Computed values

r2SCAN+D4 gives Eu₂ZnGe₂OS₆ [P-42₁m] a spin magnetic moment of Eu of 6.80 μB. Experiment gives PtGe (Pnma) a formation enthalpy of -91 kJ/mol (by direct synthesis calorimetry). BEEF-vdW, with its ensemble's spread predicts that orthorhombic PtGe has an E_form of -0.41 eV/atom. Measurements on V (Im-3m) find a longitudinal speed of sound of 6.023 km/s (293 K), a transverse speed of sound of 2805 m/s (bcc, polycrystal) and a Debye temperature of 395 K (calorimetric, low-temperature specific heat). BEEF-vdW gives bcc V a longitudinal wave velocity vl of 6.02 km/s, a speed of sound (shear) of 2.31 km/s and a θD of 321 K. BEEF-vdW predicts that K₃Ta₂AsS₁₁ [Cc] has an a of 14.631 Å, a unit-cell parameter b of 12.931 Å, a c of 9.794 Å and a unit-cell angle β of 99.24 deg. When AgInTe2 (I-42d) is measured, the band gap is 0.95 eV (chalcopyrite, thermal gap at 0 K). PBE0 gives chalcopyrite AgInTe₂ a computed VBM–CBM gap of 1.58 eV. In experiments on SmScO3 (Pnma), the optical gap is 5.55 eV (from extrapolating the direct absorption edge, at an unstated temperature, by spectroscopic ellipsometry, on a film). optB88-vdW gives orthorhombic perovskite SmScO₃ (remark: 4f levels left out) a computed VBM–CBM gap of 4.41 eV. Experimentally, SrB6 (Pm-3m) has a = 4.198 Å (cubic). r2SCAN+D3 predicts that SrB₆ [Pm-3m] has an a of 4.174 Å. Measurements on Zn3P2 (P42/nmc) find a band gap of 1.5 eV. vdW-DF3-opt2 predicts that alpha-Zn₃P₂ has a computed VBM–CBM gap of 0.26 eV. vdW-DF3-opt2 gives Nb2SnC MAX phase [P63/mmc] an E_form of -0.49 eV/atom. In the lab, EuSe2 (I4/mcm) shows a = 6.396, c = 7.859 Å (tetragonal, single crystal, 273 K, single-crystal X-ray diffraction). r2SCAN+rVV10 predicts that EuSe2 [I4/mcm] has an a of 6.342 Å and a c of 7.621 Å. In experiments on Ba3MgTa2O9 (P-3m1), the volume is 13.65 Å³/atom (diffraction). vdW-DF2 gives 1:2 ordered perovskite Ba₃MgTa₂O₉ an average volume per atom of 14.7 Å³/atom. In experiments on PbVO3Cl (Pnma), the band gap is 2.25 eV (powder, diffuse reflectance). HISS gives PbVO3Cl [Pnma] (on the r2SCAN+rVV10 structure) a computed minimum direct energy gap of 3.78 eV.